Sc₂Ga₂As₃N (I4/mmm)
functional: GGA-PBEsol
remark: without LO-TO splitting
highest phonon wavenumber at q = 0 (without LO–TO splitting): 613 cm⁻¹

Ba₂ZrTiO₆ (P4mm), -1% biaxial strain parallel to (110)
functional: r2SCAN+rVV10
calculated energy gap: 2.86 eV
lab value: unstrained Ba2ZrTiO6 (alloy, Pm-3m): band gap 3.3 eV (diffuse reflectance)